DFT results

We ran HSE06 on RbMgBiCl$_{6}$ [P312] (P = 3 GPa) and found that its cell length a is 6.768 Å, its cell length c is 6.363 Å, its crystal density is 3.495 g/cm³, its average nearest-neighbor distance ⟨d$_{NN}$⟩ is 2.569 Å, its shortest bond length from Mg to its first coordination sphere is 2.476 Å and its longest Mg–X distance (X = first-shell neighbor) is 2.476 Å.

We ran PBEsol on Mn3Ge [P63/mmc] (+1.6% uniaxial strain along [1-100]) and found that its cell length a is 5.137 Å, its cell length c is 4.096 Å, its crystal density is 8.526 g/cm³, its average nearest-neighbor distance ⟨d$_{NN}$⟩ is 2.469 Å, its shortest bond length from Mn to its first coordination sphere is 2.434 Å and its longest Mn–X distance (X = first-shell neighbor) is 2.655 Å. When unstrained Mn3Ge (D0_19, P63/mmc) is measured, a = 5.347 Å (composition Mn3.4Ge).

When orthorhombic Cu2GeSe3 [Imm2] is calculated with r2SCAN, the cell length a is 3.988 Å, the b lattice parameter is 11.73 Å, the cell length c is 5.540 Å, the crystal density is 5.596 g/cm³ and the average nearest-neighbor distance ⟨d$_{NN}$⟩ is 2.387 Å. As measured, it has a = 11.865, b = 3.953, c = 5.492 Å (polycrystal, powder XRD, on the paper's own axes) and a density of 5.57 g/cm³.

We ran r2SCAN on Nb$_{2}$AlW$_{12}$ [I4/m] and found that its cell length a is 7.119 Å, its cell length c is 9.500 Å, its crystal density is 16.68 g/cm³, its average nearest-neighbor distance ⟨d$_{NN}$⟩ is 2.730 Å, its shortest bond length from Nb to its first coordination sphere is 2.763 Å and its longest Nb–X distance (X = first-shell neighbor) is 3.235 Å.

When BiNbO4 [Cmc21] (+1% uniaxial strain along [100]) is calculated with HSE06, the cell length a is 3.931 Å, the b lattice parameter is 15.09 Å, the cell length c is 5.631 Å, the crystal density is 7.274 g/cm³, the average nearest-neighbor distance ⟨d$_{NN}$⟩ is 2.001 Å and the shortest bond length from Bi to its first coordination sphere is 2.234 Å. In the lab, unstrained BiNbO4 (phase not stated) shows a density of 7.297 g/cm³ (from XRD lattice parameters).

We ran r2SCAN on ZrSi2 [Cmcm] (at 10 GPa) and found that its cell length a is 3.620 Å, its b lattice parameter is 14.38 Å, its cell length c is 3.606 Å, its crystal density is 5.216 g/cm³, its average nearest-neighbor distance ⟨d$_{NN}$⟩ is 2.527 Å and its shortest bond length from Zr to its first coordination sphere is 2.660 Å. Experimentally, ZrSi2 (Cmcm) has a = 3.698, b = 14.761, c = 3.665 Å (X-ray powder diffraction, on the paper's own axes). Experimentally, ZrSi2 (orthorhombic, Cmcm) at ambient pressure has a density of 4.88 g/cm³ (theoretical density).

We ran PBEsol on Y$_{2}$MnS$_{4}$ [Cmc2$_{1}$] (ferromagnetically ordered) and found that its cell length a is 3.741 Å, its b lattice parameter is 12.13 Å, its cell length c is 12.66 Å, its crystal density is 4.174 g/cm³ and its average nearest-neighbor distance ⟨d$_{NN}$⟩ is 2.570 Å. When Y2MnS4 (Y2MnS4 type, Cmc21) is measured, the density is 3.94 g/cm³.

We ran r2SCAN on TiTaRu$_{2}$Al$_{4}$ [P4mm] and found that its cell length a is 4.103 Å, its cell length c is 7.419 Å, its crystal density is 7.165 g/cm³ and its average nearest-neighbor distance ⟨d$_{NN}$⟩ is 2.671 Å.

We ran r2SCAN on Hf3Ta3Si4 [Amm2] and found that its cell length a is 3.641 Å, its b lattice parameter is 9.592 Å, its cell length c is 9.539 Å, its crystal density is 11.87 g/cm³, its average nearest-neighbor distance ⟨d$_{NN}$⟩ is 2.550 Å and its shortest bond length from Ta to its first coordination sphere is 2.614 Å.

When MnFe$_{2}$Co$_{4}$Pt$_{2}$ [P3m1] (-2% biaxial strain parallel to (0001)) is calculated with PBEsol, the cell length a is 2.564 Å, the cell length c is 18.60 Å, the crystal density is 12.43 g/cm³, the average nearest-neighbor distance ⟨d$_{NN}$⟩ is 2.465 Å, the shortest bond length from Fe to its first coordination sphere is 2.451 Å and the longest Fe–X distance (X = first-shell neighbor) is 2.666 Å.

When NiZrGeAs [P4/nmm] (P = 8 GPa) is calculated with PBEsol, the cell length a is 3.656 Å, the cell length c is 8.944 Å, the crystal density is 8.265 g/cm³, the average nearest-neighbor distance ⟨d$_{NN}$⟩ is 2.503 Å, the shortest bond length from Zr to its first coordination sphere is 2.720 Å and the longest Zr–X distance (X = first-shell neighbor) is 2.961 Å.

We ran r2SCAN on TaNb$_{3}$Ni$_{8}$Cu$_{4}$ [Fmm2] (P = 2.5 GPa) and found that its cell length a is 8.573 Å, its b lattice parameter is 10.38 Å, its cell length c is 8.806 Å, its crystal density is 10.03 g/cm³, its average nearest-neighbor distance ⟨d$_{NN}$⟩ is 2.488 Å and its shortest bond length from Ni to its first coordination sphere is 2.472 Å.

We ran r2SCAN on Ta$_{5}$Fe [Cmmm] (ferromagnetic (001) planes stacked antiferromagnetically) and found that its cell length a is 4.637 Å, its b lattice parameter is 13.48 Å, its cell length c is 3.234 Å, its crystal density is 15.78 g/cm³ and its average nearest-neighbor distance ⟨d$_{NN}$⟩ is 2.728 Å.

When LaY$_{4}$LuO$_{9}$ [Cm] is calculated with r2SCAN, the cell length a is 13.97 Å, the b lattice parameter is 3.525 Å, the cell length c is 8.679 Å, the crystal density is 6.400 g/cm³, the average nearest-neighbor distance ⟨d$_{NN}$⟩ is 2.252 Å and the lattice parameter β (conventional cell) is 99.02 °.

We ran PBEsol on Pd$_{8}$Ni$_{3}$Pt [P1] (under uniaxial strain of -1.6% in the [100] direction) and found that its cell length a is 5.131 Å, its b lattice parameter is 5.409 Å, its cell length c is 6.932 Å, its crystal density is 12.34 g/cm³, its average nearest-neighbor distance ⟨d$_{NN}$⟩ is 2.591 Å and its shortest bond length from Pt to its first coordination sphere is 2.563 Å.

When PtSSe [P3m1] (P = 1.5 GPa) is calculated with r2SCAN+D3(BJ), the cell length a is 3.638 Å, the cell length c is 19.75 Å, the crystal density is 8.981 g/cm³, the average nearest-neighbor distance ⟨d$_{NN}$⟩ is 2.442 Å, the shortest bond length from Se to its first coordination sphere is 2.481 Å and the longest Se–X distance (X = first-shell neighbor) is 2.489 Å.